{"compound": "ScZr₃O", "space_group": "Pm3̄m", "method": "r2SCAN meta-GGA", "bulk modulus [GPa]": 120}
{"compound": "CaAgP", "space_group": "P6₃/mmc", "method": "r2SCAN meta-GGA", "bulk modulus [GPa]": 68}
{"compound": "Zn₂SiO₄-III", "method": "r2SCAN+rVV10", "bulk modulus [GPa]": 83}
{"compound": "CuNb₈Mo₃O₃₀(O₂)", "space_group": "P1", "method": "r2SCAN meta-GGA", "bulk modulus [GPa]": 109}
{"compound": "Lu₂Cu₂Sn", "space_group": "P4/mbm", "method": "r2SCAN meta-GGA", "bulk modulus [GPa]": 89}
{"compound": "BaS", "space_group": "Pm-3m", "method": "r2SCAN+rVV10", "bulk modulus [GPa]": 52, "observed": "bulk modulus = 21.4 GPa (8-coordinate, high-pressure phase)"}
{"compound": "LiUO3", "space_group": "R3c", "method": "r2SCAN meta-GGA", "bulk modulus [GPa]": 93}
{"compound": "InTe", "space_group": "P6₃/mmc", "method": "r2SCAN+rVV10", "bulk modulus [GPa]": 23, "observed": "InTe (I4/mcm): bulk modulus = 28.7 GPa (high-pressure diffraction)"}
{"compound": "LaAu₂In₃", "space_group": "C2/m", "method": "r2SCAN meta-GGA", "bulk modulus [GPa]": 74}
{"compound": "Gd₂Te₃", "space_group": "P4̄m2", "method": "r2SCAN meta-GGA", "bulk modulus [GPa]": 55}
{"compound": "Ta₄C₂N", "space_group": "R3̄m", "method": "GGA-PBEsol", "bulk modulus [GPa]": 298}
{"compound": "PbLa₃I₃", "space_group": "I4₁32", "method": "r2SCAN meta-GGA", "bulk modulus [GPa]": 27}
{"compound": "Ta₄Mo₃Ir", "space_group": "Pmmm", "method": "r2SCAN meta-GGA", "bulk modulus [GPa]": 255}
{"compound": "CuMg₂AlSe₄", "space_group": "I4̄2m", "method": "r2SCAN+rVV10", "bulk modulus [GPa]": 60}
{"compound": "Mg₃₆MoIr₁₇", "space_group": "P4/mmm", "method": "r2SCAN meta-GGA", "bulk modulus [GPa]": 82}
{"compound": "RaSr(O₂)₂", "space_group": "C2/m", "method": "r2SCAN+rVV10", "bulk modulus [GPa]": 80}
{"compound": "SrSi₇N₁₀", "space_group": "Pc", "method": "r2SCAN+rVV10", "bulk modulus [GPa]": 166}
{"compound": "La₂Si₃O₉", "space_group": "P1̄", "method": "r2SCAN meta-GGA", "bulk modulus [GPa]": 38}
{"compound": "La₄Sb₃Cl", "space_group": "I4/mmm", "method": "r2SCAN+rVV10", "bulk modulus [GPa]": 57}
{"compound": "Sc5AsTe5", "space_group": "C2/m", "method": "r2SCAN+rVV10", "bulk modulus [GPa]": 61}
{"compound": "CON₂S₂", "space_group": "P2₁2₁2₁", "method": "r2SCAN+rVV10", "bulk modulus [GPa]": 12}
{"compound": "YPd2Sn", "space_group": "Fm-3m", "method": "r2SCAN meta-GGA", "bulk modulus [GPa]": 118}
{"compound": "YAg₄Cd₈", "space_group": "I4/mmm", "method": "r2SCAN+rVV10", "bulk modulus [GPa]": 82}
{"compound": "Ag3SnTe3", "space_group": "R-3", "method": "r2SCAN+rVV10", "bulk modulus [GPa]": 41}